Calculated properties

- Al6CuRu2 (#15), -0.5% uniaxial strain along [010]: r2SCAN meta-GGA lattice constant a 7.165 Å, unit-cell edge length b 12.29 Å, unit-cell parameter c 7.117 Å, ρ_calc 4.808 g/cm³, mean NN distance 2.507 Å, shortest Ru nearest-neighbour distance 2.502 Å
- argentous oxide (#166), +1.2% biaxial strain in the (0001) plane: r2SCAN meta-GGA mean atomic volume 14.4 A^3/atom; vs expt.: unstrained Ag2O (Pn-3m): volume = 17.50 Å³/atom (diffraction)
- AgIn3Ir2Y3 (#189), at 4 GPa: DFT (PBEsol) density of electronic states g(E) within roughly 0.2 eV on either side of the Fermi level 0.629 states/eV per atom
- Pb3SiC (Cm): SevenNet-l3i5 (machine-learned potential) (remark: doubtful: it relaxed to a cell whose proportions differ from the given one's by over 8%) enthalpy of formation 0.78 eV/atom
- CHfNTa (#156): r2SCAN meta-GGA density of electronic states g(E) within roughly 0.2 eV on either side of the Fermi level 0.431 states/eV per atom
- Ge2Ni2PdRh (#99): LAK density of electronic states g(E) within roughly 0.2 eV on either side of the Fermi level 0.379 states/eV per atom
- Ge2Mo5Ru (#115): DFT (PBEsol) density of electronic states g(E) within roughly 0.2 eV on either side of the Fermi level 0.676 states/eV per atom, polycrystalline shear modulus in the Voigt-Reuss-Hill approximation 103.9 GPa, isotropic Young's modulus in the Voigt–Reuss–Hill (VRH) scheme 274.9 GPa, stiffness matrix element C11 424.0 GPa, stiffness matrix element C12 175.9 GPa, stiffness matrix element C13 170.1 GPa
- stannite CdCu2SiTe4, -3% biaxial strain in the (100) plane: DFT (PBEsol) mean atomic volume 26.6 A^3/atom
- LuCrRh6 (P4/mmm): DFT (PBEsol) lowest q = 0 optical phonon frequency ν_opt (minus sign if imaginary) 87.41 1/cm
- Al2Se3S2 (Cm), on the lattice of In2Se3S2: r2SCAN+D3(BJ) mean NN distance 2.380 Å, ⟨dNN⟩ (Al site, 4-fold coordination) 2.376 Å
- Al3Mn2Pt (#47), spins up-up-down-down: DFT (PBEsol) total magnetic moment per atom 0.00 Bohr magnetons per atom
- tantalum(IV) carbide (#189), on the lattice of TaN: SCAN density of electronic states g(E) within roughly 0.2 eV on either side of the Fermi level 0.617 states/eV per atom
- Hf4Nb4Mo (I4/mmm), +2.4% uniaxial strain along [100], other dimensions held: r2SCAN meta-GGA mean NN distance 2.820 Å, shortest Mo nearest-neighbour distance 2.832 Å, first-shell Mo bond distance (max.) 2.832 Å
- SiSn (#82), +1.6% biaxial strain in the (001) plane: GLLB-SC harmonic average of the effective mass of holes over crystal directions 0.129 m_0
- AlCu2GaY (#107), at 15 GPa: DFT (PBEsol) lattice constant a 3.964 Å, unit-cell parameter c 9.519 Å, ρ_calc 6.942 g/cm³, mean NN distance 2.459 Å, shortest Y nearest-neighbour distance 3.031 Å, first-shell Y bond distance (max.) 3.109 Å
- Fe3Ni (#223): DFT (PBEsol) calculated bandgap energy 0.00 eV
- lead zirconate titanate 50/50 (#225): DFT-LDA mean atomic volume 12.7 A^3/atom
- Sr2Ir (Fm-3m): DFT-LDA density of electronic states g(E) within roughly 0.2 eV on either side of the Fermi level 0.854 states/eV per atom, average electron speed at the Fermi level 3.695 10⁵ m/s
- Au4W (#87): EAM (force field) mean atomic volume 17.4 A^3/atom
- PtSe4Ta (#12): MS-PBEl density of electronic states g(E) within roughly 0.2 eV on either side of the Fermi level 0.510 states/eV per atom
- HfO8Sn3 (#21): SevenNet-l3i5+D3(BJ) (machine-learned potential) polycrystalline shear modulus in the Voigt-Reuss-Hill approximation 44.28 GPa, isotropic Young's modulus in the Voigt–Reuss–Hill (VRH) scheme 121.3 GPa, Hill-averaged Poisson ratio 0.370, vL (polycrystal) 5.721 km s⁻¹, polycrystalline transverse sound velocity 2.600 km s⁻¹, θD from elastic constants 362.1 K
- triclinic disilver dimolybdate: SevenNet-0 (machine-learned potential) mean atomic volume 14.8 A^3/atom; vs expt.: volume = 13.36 Å³/atom (diffraction)
- SSeSnZn (#156), +1% biaxial strain in the (0001) plane: TASK harmonic average of the effective mass of holes over crystal directions 0.512 m_0
- Mo3Zr (#225), on the lattice of TiMo3: PET-OMat-S (machine-learned potential) bulk modulus K 276 GPa